{"compound": "Nb2Te2Se", "space_group": "C2/m", "method": "GAM", "density of states within about 0.4 eV of the Fermi energy [states/eV per atom]": 0.426}
{"compound": "ZnCoPd6", "space_group": "P-3m1", "system": "(2+2) SL", "method": "optPBE-vdW", "density of states within about 0.4 eV of the Fermi energy [states/eV per atom]": 1.144, "spin polarization near the Fermi level [%]": -36.83, "highest spin moment of any atom [μB]": 1.981}
{"compound": "CaCoAuSiGe", "space_group": "Imm2", "system": "(1+1) SL", "method": "PBEsol", "ν_VRH": 0.293, "longitudinal wave speed c_L in a polycrystal [km s⁻¹]": 4.700, "isotropic aggregate V_S [km s⁻¹]": 2.545, "Debye temperature (elastic) [K]": 328.2}
{"compound": "Nb6TlIn", "space_group": "Pm-3", "system": "1 + 1 superlattice", "method": "HSE06", "theoretical bandgap energy [eV]": 0.00}
{"compound": "Sr4Hg3Ga", "space_group": "Pmm2", "method": "r2SCAN", "density of states within about 0.4 eV of the Fermi energy [states/eV per atom]": 0.799}
{"compound": "rock-salt cadmium sulfide", "method": "LDA", "theoretical bandgap energy [eV]": 0.00, "measured": "CdS (hexagonal, P63mc): band gap = 2.42 eV"}
{"compound": "alpha-VIr", "space_group": "Cmmm", "method": "r²SCAN+SOC", "volume [Å³/atom]": 13.6, "measured": "volume = 13.67 Å³/atom (diffraction)"}
{"compound": "HfScRu", "space_group": "Pmma", "system": "(2+2) SL", "method": "TASK", "density of states within about 0.4 eV of the Fermi energy [states/eV per atom]": 0.648}
{"compound": "Zr2TaAu", "space_group": "P4/mmm", "method": "EAM (force field)", "K_0 [GPa]": 129}
{"compound": "In2Te", "space_group": "C2/m", "method": "MS-PBEl", "density of states within about 0.4 eV of the Fermi energy [states/eV per atom]": 0.408}
{"compound": "ErVS4", "space_group": "I4_1/amd", "method": "r2SCAN", "magnetization M [μ_B/atom]": 0.50}
{"compound": "Zr2PdAuGa2", "space_group": "P-3m1", "system": "(2+2) SL", "method": "LDA", "density of states within about 0.4 eV of the Fermi energy [states/eV per atom]": 0.530}